Computed values

beta-Sn / PET-MAD-S 1.6 (machine-learned potential) / volume 27.6 Å3/atom [expt.: volume = 27.06 Å³/atom (298 K, diffraction)]
Mg3N2 [P63/mmc] / SevenNet-0 (machine-learned potential) / volume 12.9 Å3/atom
monoclinic ScGe [P2$_{1}$/m] / SOGGA / volume 18.5 Å3/atom
tetragonal YMnPdSi$_{2}$ [I$\bar{4}$m2] / PET-OMat-S (machine-learned potential) / volume 16.7 Å3/atom
monoclinic VGe$_{2}$O$_{6}$ [C2/c] / CHGNet 0.3.0 (machine-learned potential) / volume 13.1 Å3/atom
tetragonal CaMgCu [P4/nmm] / r2SCAN+D3(BJ) / volume 22.4 Å3/atom
Cr12Co3Ru [Fm-3] / DFT (PBEsol) / volume 11.2 Å3/atom
β-W / SG4 / volume 16.0 Å3/atom [expt.: volume = 16.42 Å³/atom (diffraction)]